Simulation summary

## orthorhombic PdF4 [Fdd2]
HSE03 results
remark: doubtful
calculated band gap: 2.8 eV

## cubic SnNi4Zr [F-43m]
BEEF-vdW results
calculated band gap: 0.0 eV

## monoclinic AlGaSSe2 [Cc], -1.5% isotropic strain within the (001) plane
OFR2 results
calculated band gap: 2.4 eV

## CaB2TiO6 [R-3c], on the lattice of CaB2HfO6
HISS+SOC results
calculated band gap: 5.7 eV

## rhombohedral SnHfZn2O6 [R3]
PBEsol results
calculated band gap: 2.4 eV

## trigonal GaCaPO [P3m1]
PBEsol+D3 results
calculated band gap: 1.8 eV

## cubic PbZr3Ba4O12 [Im-3m], -0.8% axial strain in the [111] direction
r²SCANh results
remark: doubtful: the step to a band edge, which was taken from another method's bands, may not hold here
calculated band gap: 3.8 eV

## Na3Ag3Sb2 [R-3m], +2% uniaxial strain along [0001]
HSE06 results
calculated band gap: 0.8 eV

## cubic Sr3BaO4 [Pm-3m], external pressure of 4 GPa
HSE06 results
calculated band gap: 3.8 eV

## Ta3N2 [R-3c]
HISS+SOC results
calculated band gap: 0.0 eV

## monoclinic Tl2KRbBr4 [P2/m]
r²SCAN0 results
calculated band gap: 5.1 eV

## ScIn2AlN4 [I-4]
LDA results
calculated band gap: 1.8 eV

## hexagonal Mo3Ta4 [P6/mmm], lattice parameters set to Ta4Cr3 values
r²SCAN+rVV10 results
calculated band gap: 0.0 eV

## B2 MnNi [Pm-3m]
vdW-DF-cx results
calculated band gap: 0.0 eV
experiment: MnNi (L1_0, P4/mmm): band gap = 0 eV (a metal, no gap)

## rhombohedral AlGa3InSb5 [R3m], -2% isotropic strain within the (0001) plane
HSE06 results
calculated band gap: 0.6 eV

## beta-Cu2HgI4 [I-42m], -1.5% uniaxial strain along [001]
RS-DDH results
calculated band gap: 2.1 eV
experiment: Cu2HgI4 (I-42m): band gap = 1.96 eV (film, optical measurement)